Benchmark for Ti3O (P312)

### Lattice constant c
| source | value | notes |
|---|---|---|
| expt. | 14.308 Å | cell quoted from ICSD entry 36055 |
| PBEsol | 14.09 Å | calculated |

### Lattice constant a
| source | value | notes |
|---|---|---|
| expt. | 5.142 Å | cell quoted from ICSD entry 36055 |
| PBEsol | 5.096 Å | calculated |